Simulation summary

[optB88-vdW] Sn₂Pd₄MgSr in R3̄m: calculated band gap = 0.00 eV
[r2SCAN+rVV10] W₃NbSe₈ in Imm2: calculated band gap = 0.00 eV
[DFT-r2SCAN] SnIn₂Cu₂Sb in R3m, in the Au₂In₂SnSb lattice: calculated band gap = 0.00 eV
[DFT-HSE06] ordered Ge₀.₇₅Sn₀.₂₅C in Pm: calculated band gap = 0.00 eV
[PBEsol+D3] cubic PbCsBr₃ in Pm3̄m: calculated band gap = 1.26 eV
[RS-DDH] C6H8O5 in P2/c, at 4 GPa: calculated band gap = 4.84 eV
[DFT (LDA)] BiBaSbB₂O₇ in R3: calculated band gap = 2.52 eV
[r2SCAN+rVV10] AlIn₂P₃ in C2/m, (001)-plane biaxial strain: +2.25%: calculated band gap = 0.00 eV
[DFT-HSE06] Ga₂CdZnBa in Imm2: calculated band gap = 0.00 eV
[HSE12s] SnMn₃ in P6₃/mmc: calculated band gap = 0.00 eV
[HSE12] Mo₃Ti₄ in Cm, (010)-plane biaxial strain: -1%: calculated band gap = 0.00 eV
[DFT-PBEsol] Al2B3P4As in R3m, -3% biaxial strain in the (0001) plane, other dimensions held: calculated band gap = 0.00 eV
[DFT-PBEsol] ordered Sc₀.₇₅In₀.₂₅N in C2/c, (001)-plane biaxial strain: +3%: calculated band gap = 0.80 eV
[DFT-HSE06] perovskite InBiO₃ in Pna2₁, uniaxially strained by -0.8% along [010]: calculated band gap = 4.17 eV
[PBEsol0] Zn₂Sr₄N₂AsP in Pm: calculated band gap = 2.21 eV
[DFT-HSE06] VSc₂AsO₈ in I4̄, uniaxially strained by +2% along [001], zero transverse strain: calculated band gap = 4.29 eV
[DFT-HSE06] Cu₃Nb₂Ti₂ in P3m1: calculated band gap = 0.00 eV
[HSE06+D3] C₁₆H₂₄Cl₂N₂O₄ in P1̄, +2% (001) biaxial strain, out-of-plane dimension fixed: calculated band gap = 2.59 eV
[GW (G₀W₀@HSE06)] GeCl₃ in R3̄, pressure: 1 GPa: calculated band gap = 6.89 eV
[DFT-r2SCAN] Mo₃NbZr₂ in R3̄m: calculated band gap = 0.00 eV
[DFT-PBEsol] Ni₂Co₅Si₂Ge₂ in P3m1, uniaxially strained by +1% along [112̄0]: calculated band gap = 0.00 eV
[DD-r2SCANH] Au₂BaSiSe₄ in I222: calculated band gap = 2.03 eV
[DFT-HSE06] RbNaZnO2 in C2/c: calculated band gap = 3.37 eV
[DFT-PBEsol] cubic perovskite AlLaO₃, (001)-plane biaxial strain: -2%: calculated band gap = 3.04 eV; vs experiment: unstrained AlLaO3 (R-3c): band gap 5.6 eV (single crystal, optical measurement)
[vdW-DF-cx] RhFeBaO₆ in P312, pressure: 1.5 GPa (remark: doubtful): calculated band gap = 0.00 eV
[PBEsol+SOC] Ce₂Se₂BrCl in P4̄m2: calculated band gap = 0.00 eV
[DFT-PBEsol] AlNb₅C₂ in P6̄m2: calculated band gap = 0.00 eV
[DFT-r2SCAN] FeAsO4 in C2, on the lattice of FePO4: calculated band gap = 2.48 eV
[revPBE0] Hg3S2Se in I-4m2: calculated band gap = 0.79 eV
[B1WC] AuAgS4 in P2/c, +3% biaxial strain in the (001) plane, other dimensions held: calculated band gap = 1.32 eV
[DFT (LDA)] 6R-TaS₂, (0001)-plane biaxial strain: -3%: calculated band gap = 0.00 eV
[DFT (LDA)] WMoZrO₈ in Cm, pressure: 6 GPa: calculated band gap = 2.98 eV